When CdS [P63mc] (at 1 GPa) is calculated with RPBE, the volume per atom is 26.6 A^3/atom. In the lab, CdS (F-43m) at ambient pressure shows a volume of 24.81 Å³/atom (diffraction). We ran PBEsol+D3 on a sheet of O1 S2 Sb2 (+4.8% uniaxial strain in its plane, at right angles to a shortest lattice vector, other dimensions held) and found that its ionization potential is 5.38 eV. We ran DFT-PBE on Mo1 Se4 Te4 W3 [#156] (remark: doubtful: it includes the strain energy of another functional's geometry) and found that its formation energy from the elements is -0.27 eV per atom. When O2 Sn1 Zn1 [#129] is calculated with RPBE (remark: doubtful: it includes the strain energy of another functional's geometry), the formation energy from the elements is -1.04 eV per atom. We ran PBE+D3 on Ca1 O2 Sr1 [#187] and found that its theoretical minimum direct band gap is 3.330 eV. We ran DFT-r2SCAN on RbAu3BrICl2 [P4/mmm] and found that its theoretical energy band gap is 0.00 eV. We ran DFT-PBE on Pb1 Si1 [#186] (on the lattice of SiIn) and found that its average nearest-neighbour interatomic distance is 2.608 angstrom and its mean bond length between the Pb site and its 4 nearest neighbours is 2.630 angstrom. When NbSi2 [Cmcm] (on the lattice of ZrSi2) is calculated with DFT-PBEsol, the density of states within about 0.2 eV of the Fermi energy is 0.473 states/eV per atom. When rutile HfO2 [P42/mnm] (+0.8% biaxial strain in the (001) plane) is calculated with DFT-PBEsol, the lattice parameter a is 4.849 angstrom, the unit cell dimension c is 3.182 angstrom, the ρ is 9.341 g/cm³, the average nearest-neighbour interatomic distance is 2.079 angstrom, the shortest center-to-vertex distance in the O coordination polyhedron is 2.079 angstrom and the longest O bond length in the first coordination shell is 2.091 angstrom. When unstrained HfO2 (phase not stated) is measured, the density is 10.2 g/cm³. We ran PET-OMat-S (machine-learned potential) on HfNbGe2Si2 [C2] (+0.5% uniaxial strain along [010]) and found that its total energy per atom referenced to zero strain is 0.247 meV/atom and its tension-positive uniaxial stress is 0.963 GPa. When breathing pyrochlore CuGaCr4S8 is calculated with DFT-PBE, the ρ is 3.999 g/cm³, the average nearest-neighbour interatomic distance is 2.334 angstrom, the lattice parameter a is 9.976 angstrom and the mean bond length between the Ga site and its 4 nearest neighbours is 2.330 angstrom. In the lab, CuGaCr4S8 (F-43m) shows a = 9.92 Å (A-site-ordered spinel (breathing pyrochlore), 300 K, synchrotron powder XRD). We ran DFT-PBEsol on Mo1 Si6 W2 [#12] (-1.5% biaxial strain in the (001) plane) and found that its density of states within about 0.2 eV of the Fermi energy is 0.089 states/eV per atom. We ran PET-OMat-S (machine-learned potential) on Cu1 Fe1 [#123] and found that its formation energy from the elements is 0.09 eV per atom. In the lab, Cu1 Fe1 (alloy, Fm-3m) shows a formation enthalpy of 25.99 kJ/mol (DSC heat of decomposition into Fe and Cu). When Hf1 Si4 Ti2 Zr1 [#47] is calculated with DFT-PBE, the volume per atom is 16.3 A^3/atom. We ran DFT-PBE on S1 Se2 Te1 Zn4 [#156] (+0.8% biaxial strain in the (0001) plane) and found that its electron band mass is 0.10 m0. When Ta2NbN3 [P-6] (-0.5% biaxial strain in the (10-10) plane) is calculated with DFT-PBEsol, the volume per atom is 11.2 A^3/atom. When Al6 Cu1 Ru5 [#65] is calculated with DFT-PBE, the density of states within about 0.4 eV of the Fermi energy is 0.489 states/eV per atom. We ran PET-OMat-S (machine-learned potential) on In3 Pd3 Sn2 [#160] and found that its volume per atom is 22.4 A^3/atom. When Hg1 Li2 Mg1 [#225] is calculated with DFT-PBEsol, the lowest q = 0 optical phonon frequency ν_opt (minus sign if imaginary) is 148.3 cm-1. We ran DFT-r2SCAN on trigonal Te [#152] (+2% biaxial strain in the (0001) plane) (remark: without LO-TO splitting) and found that its highest phonon wavenumber at q = 0 (without LO–TO splitting) is 147 cm-1. Experiment gives unstrained Te (crystalline tellurium, P3121) a highest zone-centre phonon of 142 cm⁻¹ (Raman scattering). When Zn2SiO4 [I-42d] (-1.5% biaxial strain in the (001) plane) is calculated with DFT-r2SCAN, the electron band mass is 0.35 m0. When Ca2 H3 N1 O6 [#189] is calculated with DFT-PBEsol, the formation energy from the elements is -1.67 eV per atom. We ran DFT-PBEsol on Ag1 In1 [#12] (+1.5% biaxial strain in the (001) plane) (remark: doubtful) and found that its total energy per atom referenced to zero strain is 2.644 meV/atom. We ran PET-OMat-S (machine-learned potential) on La3 Pb1 [#221] and found that its Hill shear modulus is 18.44 GPa, its Young's modulus E in the Hill approximation is 47.94 GPa, its single-crystal elastic constant C11 is 54.98 GPa, its single-crystal elastic constant C12 is 32.30 GPa, its single-crystal elastic constant C44 is 25.56 GPa and its ν (Hill average) is 0.300. We ran DFT (LDA) on Al2 As1 P1 [#115] and found that its ρ is 3.139 g/cm³, its average nearest-neighbour interatomic distance is 2.382 angstrom, its lattice parameter a is 3.911 angstrom, its unit cell dimension c is 5.528 angstrom and its shortest interatomic distance involving Al is 2.369 angstrom. When CdHgSTe [Pmm2] is calculated with DFT (LDA), the formation energy from the elements is -0.33 eV per atom. When Ag10 Cu2 Sb1 Sn3 [#6] is calculated with MACE-MPA-0 (machine-learned potential), the lowest q = 0 optical phonon frequency ν_opt (minus sign if imaginary) is 32.20 cm-1. We ran DFT-PBE on RuCoB2 [P21/m] and found that its theoretical energy band gap is 0.00 eV. When Al2 As2 Ga1 Sb1 [#156] is calculated with DFT-r2SCAN, the electron band mass is 0.08 m0. When I3 Sb1 [#162] is calculated with DFT (LDA), the single-crystal elastic constant C33 is 19.78 GPa, the single-crystal elastic constant C44 is 4.39 GPa and the ν (Hill average) is 0.280. We ran DFT (LDA) on Bi3 In4 Sb1 [#215] and found that its bulk modulus K is 41 GPa. When WO3 [P21/c] is calculated with WC, the electron band mass is 0.62 m0.